First-principles data

[GW (G₀W₀@PBEsol)] C7H6As2 in P21: calculated band-gap energy = 3.4 eV
[PBEsol] RbYbSe2 in P63/mmc: static εr = 12
[LDA] tetradecafluoropentacene in P21/c, -3% biaxial strain parallel to (010), zero out-of-plane strain: orientationally averaged effective hole mass (harmonic average) = 2.525 m_e
[PBEsol] PbSi5Ge6 in P3m1: density of states within about 0.4 eV of the Fermi energy = 0.171 states/eV per atom
[PBEsol] BaSrTi2O6 in P4mm, +0.8% biaxial strain in the (001) plane: cell parameter a = 3.960 Å, c-axis lattice parameter = 7.862 Å, volumetric mass density = 5.612 g/cm³, average nearest-neighbour interatomic distance = 2.097 Å, minimum distance from Ti to its nearest neighbors = 1.858 Å, longest Ti–X distance (X = first-shell neighbor) = 2.093 Å
[HSEsol] KOsAlH6 in P312: calculated band-gap energy = 3.5 eV
[HSE06+D3] WSSe in P3m1, ordered P3m1 structure with 20% unlike-atom pairs: calculated band-gap energy = 1.4 eV; vs experiment: WSSe (R3m): optical gap = 1.84 eV (film, 1 layer, photoluminescence band centre)
[MACE-MPA-0 (machine-learned potential)] MoPt4 in R-3m: heat of formation = -0.1 eV per atom
[PBEsol] WZ indium(III) phosphide: electron effective mass m* = 0.05 m_e; vs experiment: InP (P63mc): electron mass = 0.078 m_e (nanostructure, along c, magneto-photoluminescence up to 29 T)
[PBEsol] Ni in Fm-3m: volume = 10 Å^3/atom; vs experiment: volume = 10.94 Å³/atom (293 K, diffraction)
[PET-OMat-S (machine-learned potential)] Mg2CdHgTe4 in I-4 (remark: without LO-TO splitting): highest optical phonon frequency at Γ = 245 cm⁻¹
[r2SCAN] Mg4Be3S6Se in R3m: heat of formation = -1.3 eV per atom
[B1WC] GaAlSb2 in Pmm2: calculated band-gap energy = 1.3 eV
[HSE06@PBE] aluminium monoselenide, freestanding sheet, both in-plane lattice constants changed by -2%: ionization energy = 6.3 eV
[HSE06] CaAl2As2 in R-3m: calculated lowest direct bandgap = 1.630 eV
[SCAN] VNbFe4 in F-43m (remark: doubtful: the cells may be in different spin or electronic states, so their differences needn't come from the stated change): density of states within about 0.2 eV of the Fermi energy = 0.715 states/eV per atom, spin polarization ratio near the Fermi energy = 28.65 %, maximum atom-resolved spin moment = 2.277 μB